| formula | symmetry | system | functional | result | measured |
|---|---|---|---|---|---|
| TbGa<sub>3</sub> | P6<sub>3</sub>/mmc | (20-21)-oriented surface | DFT (r2SCAN) | surface energy γ 1.07 J/m² | - |
| alpha-LiAlO2 | R-3m | temperature: 300, grain: 20 | Boltzmann equation in PET-MAD, on a structure that the potential relaxed and DFT didn't | proportion of lattice thermal conductivity due to interband phonon tunnelling at 300 K (Boltzmann transport, machine-learned interatomic potential) 1.82 %; MLIP-BTE ratio of four-phonon to total scattering for heat-conducting modes at T = 300 K 14.4 %; mean free path above which phonons carry half of the heat at 300 K (Boltzmann transport, machine-learned potential) 14.6 nm; lattice contribution to the a-axis thermal conductivity at 300 K (MLFF + BTE) 29.97 W/(m K); b-axis lattice thermal conductivity at 300 K (machine-learned interatomic potential, phonon BTE) 29.97 W/(m K); lattice thermal conductivity κ<sub>L</sub> in the c direction at 300 K from the phonon BTE with a machine learning interatomic potential 10.49 W/(m K) | LiAlO2 (P41212): thermal conductivity = 13.5 W/(m K) (300 K, experimental value quoted from Ortiz et al.) |
| NbTe<sub>3</sub>I | P-1 | - | r2SCAN+rVV10 | average volume per atom 34.9 Å3/atom | - |
| TlPt<sub>3</sub>O<sub>6</sub> | Cmmm | - | DFT (PBEsol) | average volume per atom 12.2 Å3/atom | - |
| AsTe<sub>2</sub> | C2 | - | r2SCAN+rVV10 | incompressibility 32 GPa | - |
| Hg2As3P | C2 | - | strained cells' stresses (r2SCAN) | longitudinal elastic constant supplied to AMSET 57 GPa | - |
| GeSi2As | R-3m | - | r2SCAN+D4 | incompressibility 44 GPa | - |
| Cs<sub>4</sub>Mg<sub>3</sub>Br<sub>4</sub>Cl<sub>6</sub> | I4/mmm | - | DFT (r2SCAN) | calculated energy band gap 4.51 eV | - |
| Cd(ClO4)2 | P-3m1 | - | hybrid DFT (HSE06) | in-plane averaged m<sub>h</sub>* at the HSE06 level 7.70 mₑ | - |
| CuTe | Fm-3m | - | r2SCAN+rVV10 | magnetic moment per atom 0.00 μ_B/atom | - |
| Ba<sub>3</sub>Lu<sub>4</sub>O<sub>9</sub> | R32 | - | DFT (r2SCAN) | magnetic moment per atom 0.00 μ_B/atom | - |
| Ag<sub>2</sub>MgGeTe<sub>4</sub> | I-4 | temperature: 300 | Boltzmann equation in r2SCAN | direction-averaged lattice contribution to the thermal conductivity at 300 K from Boltzmann transport theory at the r2SCAN level 1.06 W/(m K); lattice contribution to the thermal conductivity along the least conducting axis at 300 K, calculated by solving the BTE with the r²SCAN functional 1.06 W/(m K); max/min LTC anisotropy at 300 K (DFT-r2SCAN + BTE) 1.00; mean phonon Γ/ω at 300 K (r2SCAN BTE) 4.00 %; off-diagonal share of the lattice thermal conductivity at 300 K from r2SCAN Boltzmann transport 7.43 % | - |
| BeAl<sub>3</sub>As<sub>3</sub>Se | Pmn2<sub>1</sub> | - | HSEsol | static dielectric constant κ 9.8 | - |
| AgScSe2 | R-3m | - | DFT (r2SCAN) | ΔE<sub>f</sub> -1.24 eV/atom | - |
| MgZn<sub>2</sub>Se<sub>2</sub>S | P3m1 | - | DFT (r2SCAN) | ΔE<sub>f</sub> -1.11 eV/atom | - |
| MnPdO<sub>4</sub> | P2/c | gap: HSE06, wavelength: 193, thickness: 500 | r2SCAN+U with independent particles and HSE06's gap, at long wavelengths | independent-particle refractive index in the long-wavelength limit 3.09; independent-particle birefringence Δn in the long-wavelength limit 0.060 | - |
| In<sub>2</sub>AlF<sub>9</sub> | P321 | - | DFT (r2SCAN) | incompressibility 61 GPa | - |
| CaPt<sub>2</sub>AuB | P4mm | - | fully quasi-harmonic phonons in HSE06 (with r2SCAN's k-mesh correction) | HSE06 fully quasi-harmonic mean linear CTE at 300 K 10.4 10⁻⁶/K | - |
| Rb<sub>3</sub>AsTe<sub>3</sub> | C2/c | (2 0 -1)-oriented surface | r2SCAN+rVV10 | surface energy γ 0.28 J/m² | - |
| Zr<sub>3</sub>TiO<sub>8</sub> | I-42m | - | r2SCAN+rVV10 | average volume per atom 11.0 Å3/atom | - |
| Na<sub>2</sub>AgAl<sub>4</sub>Ge<sub>2</sub> | I4/mmm | spin-orbit: if heavy | DFT (r2SCAN) | phonon-limited resistivity along the most conductive direction at 300 K 16.85 μΩ-cm; electrical resistivity anisotropy ratio (max/min) 11.92; phonon contribution to the resistivity at 77 K from Ziman's formula with the r2SCAN functional and any spin-orbit coupling (SOC) correction 3.67 μΩ-cm; (1/ρ)(dρ/dT) of the phonon-limited resistivity at 300 K in r2SCAN with any SOC correction 0.374 % per K; electron Drude lifetime τ<sub>D</sub> at T = 300 K from r2SCAN, with spin–orbit correction if any 17.4 fs; plasma frequency ω<sub>p</sub> (r²SCAN, with any spin-orbit correction) 3.41 eV | - |
| Re<sub>3</sub>CoOs | P2<sub>1</sub>/m | - | DFT (r2SCAN) | average volume per atom 13.7 Å3/atom | - |
| Tl<sub>2</sub>AlTi(AsO<sub>4</sub>)<sub>3</sub> | P2<sub>1</sub>3 | - | hybrid DFT (HSE06) | calculated energy band gap 4.36 eV | - |
| Li<sub>2</sub>MgTiO<sub>4</sub> | Pc | - | DFT (r2SCAN) | G 37 GPa; Young's modulus 97 GPa | - |